According to GGA-PBEsol, orthorhombic LiY₂AlB₈ (Amm2, orthorhombic) has an energy of formation of -0.52 eV per atom.
At the r²SCAN+rVV10 level, Li3Cu3In6Sn2S14 (P1) shows an energy of formation of -0.80 eV per atom.
According to r²SCAN+rVV10, triclinic KMnTe₃ (P-1, triclinic) has an energy of formation of -0.53 eV per atom.
At the r²SCAN level, chalcopyrite MgGeAs₂ shows an energy of formation of -0.36 eV per atom.
According to r²SCAN, NaSrLaZn3O6 (P212121) has an energy of formation of -2.26 eV per atom.
At the r²SCAN level, RbAu2Ga (Pmna) shows an energy of formation of -0.32 eV per atom.
According to r²SCAN, RaAu2SnS4 (I222) has an energy of formation of -0.87 eV per atom.
At the GGA-PBEsol level, Sr2Se7O16 (P1) shows an energy of formation of -1.23 eV per atom.
Experiment gives TaS2 (P63/mmc) a formation enthalpy of -354 kJ/mol (powder, Kubaschewski's thermochemical tables). According to vdW-DF3-opt2, 2H-TaS2 (P63/mmc) has an energy of formation of -1.14 eV per atom.
In the lab, AlAs (F-43m) shows a formation enthalpy of -27.8 kcal/mol (298 K). At the r²SCAN+rVV10 level, wurtzite AlAs (P6₃mc, hexagonal) shows an energy of formation of -0.60 eV per atom.
In the lab, MgF2 (P42/mnm) shows a formation enthalpy of -1124 kJ/mol (298 K, experimental value from the JANAF tables). According to r²SCAN+U, orthorhombic MgF₂ (Pnma, orthorhombic) has an energy of formation of -3.79 eV per atom.
According to r²SCAN, cubic HfMn (Pm-3m, cubic) has an energy of formation of 0.00 eV per atom.
According to r²SCAN+rVV10, tetragonal K₂NaSbS₄ (I-42m, tetragonal) has an energy of formation of -1.04 eV per atom.
At the r²SCAN level, orthorhombic Ru₂Ir₂BeSi₂ (Pnma, orthorhombic) shows an energy of formation of -0.58 eV per atom.
At the r²SCAN level, NiCo2Se4 (Fd-3m) shows an energy of formation of -0.36 eV per atom.
At the r²SCAN+rVV10 level, Na4In3AlTe8 (P-4) shows an energy of formation of -0.73 eV per atom.